Calculated properties

[r2SCAN meta-GGA] orthorhombic NbVO5 (Ama2, #40), +3.6% (001) biaxial strain: average volume per atom = 20 Å3/atom
[PET-MAD-S 1.6 (machine-learned potential)] tetragonal V4Rh4ZnIn3 (I4mm, #107): highest zone-center phonon frequency of the computed cell = 326.6 1/cm
[DFT (PBEsol)] tetragonal SrCuCl4 (I4/mcm, #140) (remark: not the ground state): enthalpy of formation = -1.5 eV/atom
[r2SCAN meta-GGA] SrZnO2 (R-3m), +2% biaxial strain in the (10-10) plane: wavenumber of the lowest-lying optical phonon at the Brillouin zone centre (negative if imaginary) = 115.6 1/cm, one-third of the trace of the high-frequency dielectric tensor = 3.180, zero-frequency electronic refractive index (directional average) = 1.783
[SevenNet-l3i5 (machine-learned potential)] orthorhombic BaHg2 (Imma, #74), in the BaIn2 lattice (remark: without LO-TO splitting): ω_max(Γ) = 85 1/cm
[DFT (PBEsol)] ScZrCo4 (F-43m): bulk modulus B_0 = 195 GPa
[r2SCAN-L] cubic VRu2Si (Fm-3m, #225), at 5 gigapascals (remark: not the ground state): average volume per atom = 13 Å3/atom
[DFT-LDA] cubic Ba2IrZnO6 (Fm-3m, #225) (remark: not the ground state; doubtful): enthalpy of formation = -2.3 eV/atom
[r2SCAN meta-GGA] Ba2Cd2As2O (I4/mmm): DOS near E_F (about ±0.2 eV) = 0.083 states/eV per atom, arithmetic mean of the Voigt and Reuss shear moduli = 24.28 GPa, VRH-averaged elastic modulus E = 62.23 GPa, C11 = 93.53 GPa, C12 = 50.58 GPa, C13 = 18.54 GPa
[r2SCAN meta-GGA] rhombohedral GaAl6P4As3 (R3m, #160): enthalpy of formation = -0.7 eV/atom
[vdW-DF2] TiPtPd2 (P4/mmm), on the lattice of HfPtPd2 (remark: doubtful: the average over energy may be far from the value at the Fermi level itself, and can even change the other way): DOS near E_F (about ±0.2 eV) = 0.829 states/eV per atom, Fermi-surface average of v_F = 1.804 10⁵ m/s
[GFN1-xTB (tight binding)] PbSiGe6 (I-4), +2% biaxial strain in the (001) plane: wavenumber of the lowest-lying optical phonon at the Brillouin zone centre (negative if imaginary) = 52.30 1/cm
[PBEsol+U] cubic LiAg3TiSe4 (P-43m, #215): calculated VBM–CBM gap = 1.2 eV
[DFT (PBEsol)] cubic BaSi2 (P4332, #212), +1.5% axial strain in the [001] direction: average volume per atom = 25 Å3/atom; vs experiment: unstrained BaSi2 (P-3m1): volume 25.20 Å³/atom (diffraction)
[TM] hexagonal Sc3Pd2Ga3Si (P-62m, #189) (remark: doubtful): DOS near E_F (about ±0.2 eV) = 0.369 states/eV per atom
[HSE06 hybrid DFT] ZnSnF6 (R-3), -1.5% biaxial strain in the (0001) plane: calculated direct band gap = 6.375 eV
[r2SCAN meta-GGA] tetragonal Sc3Pd2Ru (P4/mmm, #123): c-axis resistivity–mean free path product = 7.770 10⁻¹⁶ Ω m²
[SevenNet-0 (machine-learned potential)] tetragonal MgInBr2Cl (P4/mmm, #123): enthalpy of formation = -1.3 eV/atom
[HSE06 hybrid DFT] orthorhombic Ta2AlSn3 (Fmm2, #42): average volume per atom = 22 Å3/atom
[DD-r2SCANH+SOC] palmierite-type Ba3Nb2O8: calculated direct band gap = 7.593 eV
[DFT (PBEsol)] tetragonal HfNb2Mo5 (I4/mmm, #139): ρ(300 K) = 5 micro-ohm cm
[r2SCAN meta-GGA] rhombohedral Ag2SrSnCl6 (R3, #146): calculated VBM–CBM gap = 3.4 eV
[r2SCAN+SOC] triclinic Ta8MnMo (P-1, #2): average volume per atom = 17 Å3/atom
[DFT (PBEsol)] monoclinic Li2AgPSe3S (Cm, #8): hole effective mass (harmonic mean over directions) = 1.004 m0, arithmetic mean of the Voigt and Reuss shear moduli = 10.90 GPa, VRH-averaged elastic modulus E = 29.65 GPa, highest zone-center phonon frequency of the computed cell = 501.9 1/cm, enthalpy of mixing ΔH_mix from the I-42m end members Li2AgPS4 and Li2AgPSe4 = -0.111 meV atom⁻¹, Poisson's ratio (Voigt–Reuss–Hill average) = 0.360